Crystal; Symmetry; Functional; Volume [Å³/atom]; measured
NaAcS2; I4_1/amd; r²SCAN+rVV10; 27.2; -
Ag6CdF12; R-3; r²SCAN; 14.9; -
TaAu4; I4/mmm; PBEsol; 17.0; -
Zr2VN3; Immm; r²SCAN; 11.3; -
Ba2SiTe4; P2_1/m; r²SCAN; 38.2; -
silicon(IV) selenide (SiSe2); Ibam; r²SCAN; 30.6; volume = 28.25 Å³/atom (diffraction)
Sr3MgO4; Amm2; r²SCAN; 16.1; -
HfSbTe; Immm; r²SCAN+rVV10; 25.1; -
ZrNiP2; P4/nmm; r²SCAN; 14.5; -
Y5Sb4; I4/m; r²SCAN; 31.9; -
Y3In5O12; Ia-3d; r²SCAN; 13.7; -
VP2; C2/m; r²SCAN; 13.6; -